Al1 Cu2 In1 O4 (space group C2/m, no. 12), +1% biaxial strain in the (010) plane by PBE+U+D3 -> effective mass of electrons 0.44 m0
Al1 Ga1 O3 (space group R32, no. 155), R32 order with 12% unlike pairs by PBEsol -> volume per atom 9.1 A^3/atom
Ge1 S3 Se1 Sn1 (space group Ima2, no. 46), +1.5% biaxial strain in the (001) plane by r2SCAN -> volume per atom 23.2 A^3/atom
In1 S1, isolated sheet, +1.5% uniaxial strain along a shortest lattice vector by HSE06@PBE -> ionization potential (IP) 6.87 eV
NaNO2 (space group Imm2) by PBE0@PBE -> calculated VBM–CBM gap 5.20 eV [observed: optical gap = 3.14 eV (single crystal, 298 K, approximate, optical absorption edge)]
Al1 Cs1 Hf2 O1 S5 (space group Amm2, no. 38) by PBE (remark: doubtful) -> effective mass of electrons 0.65 m0
RbKCa2F6 (space group Fm-3m), +3% uniaxial strain along [001] by r2SCAN (remark: doubtful) -> harmonic mean of the directional hole effective masses 3.811 m0
Se (space group P3121, no. 152) by LDA -> G_Hill 26.29 GPa, E_Hill 64.43 GPa, elastic constant C11 53.51 GPa, elastic constant C12 15.18 GPa, elastic constant C13 34.99 GPa [observed: shear modulus = 6.46 GPa (gray), Young's modulus = 23.4 GPa (hexagonal, isotropic average of single-crystal elastic constants, ultrasonics), C11 = 18.7 GPa (hexagonal, single crystal, 300 K), C12 = 6.6 GPa (single crystal), C13 = 25.2 GPa (trigonal, single crystal, 298 K)]
Te (space group C2/m, no. 12) by SCAN (remark: doubtful: it includes the strain energy of another functional's geometry) -> E − E(P3121) 27.18 meV/atom
Al2 Se1 Te1 (space group P63mc, no. 186) by r2SCAN+D3(BJ) -> formation energy per atom -0.59 eV atom⁻¹
Al2 As1 P1 (space group R3m, no. 160), -1.2% biaxial strain in the (0001) plane by PBEsol -> total (electronic + ionic) dielectric constant 10.9
GaAl2As2Sb (space group P3m1) by r2SCAN+D4 -> volume per atom 24.7 A^3/atom
B2 C1 Ge1 Sn1 (space group Ima2, no. 46), at 9 GPa by PBEsol -> N(E) within ~0.2 eV of E_F 0.169 states/eV per atom
Cl1 P1 W1, isolated sheet, +2% biaxial strain in its plane by PBEsol (remark: doubtful) -> E_vac − E_CBM 5.53 eV
Ge1 Sb4 Se4 Sn1 Te4, isolated sheet by PBEsol -> unit cell dimension a 4.122 angstrom, unit-cell edge length b 7.162 angstrom, mean nearest-neighbour (NN) spacing 2.842 angstrom, thickness between the outermost atoms 10.68 angstrom
Pt1 Sb1 Sr1 (space group P-6m2, no. 187) by PBEsol -> formation energy per atom -0.93 eV atom⁻¹
C3 Mo2 N4 Ti5 (space group Cm, no. 8), -3% biaxial strain in the (001) plane by PBEsol (remark: doubtful) -> energy difference ΔE with respect to the unstrained lattice 33.28 meV/atom
In2TeSe (space group P3m1) by LDA -> volume per atom 30.4 A^3/atom
Ir1 Pd2 Si4 Ti1 (space group Pm, no. 6) by SevenNet-l3i5 (machine-learned potential) -> formation energy per atom -0.49 eV atom⁻¹
As2 Mg2 O9 V1 (space group I4cm, no. 108) by r2SCAN -> magnetization M 0.07 μB per atom
Se1 Te1 W1, isolated sheet, -0.5% uniaxial strain along a shortest lattice vector by PBE -> E_vac − E_CBM 3.37 eV
Mn1 O1 (space group R-3m, no. 166), +1% uniaxial strain along [11-20] by SCAN -> effective mass of electrons 0.33 m0
K1 Nb1 O3 (space group Pm-3m, no. 221), -0.8% uniaxial strain along [111] by MACE-MPA-0 (machine-learned potential) -> energy difference ΔE with respect to the unstrained lattice 0.579 meV/atom, tension-positive uniaxial stress -1.729 GPa
Ba2 N2 O12 Si6 Sr1 (space group P3, no. 143), at 6 GPa by r2SCAN -> volume per atom 12.6 A^3/atom
Mg2Cd2SSeTe2 (space group Pmm2) by r2SCAN -> calculated min. direct gap 1.611 eV
In1 N4 Sc3 (space group Pm-3m, no. 221) by r2SCAN -> volume per atom 11.7 A^3/atom
N3 Sc2 V1 (space group P-3m1, no. 164), +3.6% uniaxial strain along [11-20] by PET-OMAD-S (machine-learned potential) -> energy difference ΔE with respect to the unstrained lattice 15.23 meV/atom, tension-positive uniaxial stress 13.35 GPa
Al3 As2 P1 (space group Imm2, no. 44), at 1.5 GPa by CHGNet 0.3.0 (machine-learned potential) -> lowest zone-centre optic mode frequency (negative when imaginary) 57.71 1/cm
Fe2 In1 P1 (space group P21, no. 4) by LAK (remark: doubtful: it includes the strain energy of another functional's geometry) -> formation energy per atom 0.38 eV atom⁻¹
TiTaNb2N4 (space group P4/mmm), at 3 GPa by optB86b-vdW -> N(E) within ~0.2 eV of E_F 0.471 states/eV per atom
Cd2 Hg2 S3 Se1 (space group P3m1, no. 156), +2% biaxial strain in the (10-10) plane by LDA -> volume per atom 25.6 A^3/atom
LaIrGe3 (space group I4mm), at 6 GPa by PBE -> relative change in volume ΔV/V_0 -5.046 %